Formula, Space group, Case, Theory, Remark, Ionization potential [eV], expt.
rhombohedral InAlS3 (indium aluminum sulfide), R-3, "(10-10) surface, slab thickness = 3.7 Å", PBE, -, 6.35, -
AuAgI2, R3m, "(11-20) surface, 9.1 Å film", PBEsol, "doubtful: the cells may differ in a second way, such as a distortion that only some of them made, so their differences needn't come from the stated change", 5.69, -
orthorhombic Cd2HgF6 (cadmium mercury fluoride), Immm, "(100) surface, slab thickness = 7.7 Å", PBEsol, -, 7.40, -
β-germanium(IV) nitride, P6_3/m, "(0001) surface, slab thickness = 7.8 Å", PBE+D3(BJ), -, 5.93, -
monoclinic TiSc2SiO7, Cm, "(010) surface, slab thickness = 8.6 Å", PBE, -, 6.33, -
monoclinic ordered GeS0.5Se0.5, P2_1/m, "2D sheet, 4-layer stack", LDA, -, 4.93, "GeS0.5Se0.5 (alloy, Pnma): ionisation energy 5.6 eV (XPS)"
W2MoS5Se, Cm, "sheet, 2 layers", PBE+D3(BJ), doubtful, 5.45, -
tetragonal LiBeAs (lithium beryllium arsenide), P4/nmm, "(100) surface, slab thickness = 3.7 Å", HSE06, -, 4.32, -
orthorhombic ordered Sn0.5Ge0.5O2, Pmn2_1, "(100) surface, slab thickness = 9.3 Å", LDA, -, 6.89, -
4H-zinc(II) sulfide, P6_3mc, "(11-20) surface, slab thickness = 5.7 Å", PBEsol, -, 6.16, ZnS (phase not stated): ionisation energy 7.5 eV (photothreshold)
rhombohedral GaInPAs, R3m, "(11-20) surface, slab thickness = 4.1 Å", PBE, -, 5.33, -
alpha-molybdic oxide, Pnma, "2D sheet, 1-layer", rev-vdW-DF2, -, 8.68, MoO3 (Pnma): ionisation energy 9.5 eV
Sn3S5Se, -, 2D sheet, LDA, doubtful, 6.71, -
Al3As2Sb, I-4m2, "(100) surface, 4.2 Å film", PBE, -, 5.12, -
tetragonal In2AlSb3 (indium aluminum antimonide), I-4m2, "(100) surface, slab thickness = 6.9 Å", PBEsol+D3(BJ), -, 4.50, -
monoclinic Cd2ZnS3 (cadmium zinc sulfide), C2, "(100) surface, slab thickness = 6.0 Å", PBEsol, -, 5.96, -